Computed values

Formula, Symmetry, Functional, Average volume per atom [Å^3/atom], lab value
Y5Ni2Sb, I4/mcm, GGA-PBEsol, 23.5, -
AlCuTeSe, Cc, r²SCAN, 24.4, -
ZnNa2Ge, Cmcm, r²SCAN, 22.8, "volume 23.45 Å³/atom (167 K, diffraction)"
CdSe, P3221, vdW-DF-cx, 24.0, CdSe (P63mc): volume 28.05 Å³/atom (diffraction)
CuBC4N4, P-43m, HSE, 16.1, -
SnTe, Pnma, r2SCAN+rVV10, 32.2, SnTe (Fm-3m): volume 31.55 Å³/atom (diffraction)
CoNbTa, Fmmm, GGA-PBEsol, 15.1, -
ZnBa3O4, R-3c, r²SCAN, 18.6, -
ordered Hf0.5Zr0.5Ge2, Amm2, r²SCAN, 18.0, -
NaSCN, Pnma, r²SCAN, 18.8, volume 19.36 Å³/atom (diffraction)
CuLaTe2, R-3m, r²SCAN, 41.0, -
Pd4Au5, I4/mmm, r²SCAN, 16.3, -